DFT results

Crystal  Space group  System  Method  Volume [Å³/atom]  observed
monoclinic Ba2SnSe2S2  P2_1/m, #11  -  HSE  32  -
Sc2C  P-3m1  at 16 GPa  PET-OMAD-S (machine-learned potential)  15  -
trigonal KNiRhCl6  P-31c, #163  -  PET-OMat-S (machine-learned potential)  26  -
C7H10N2O2  P-1  at 2 GPa  rVV10  7  C7H10N2O2 (P-1) at ambient pressure: volume 8.66 Å³/atom (150 K, diffraction)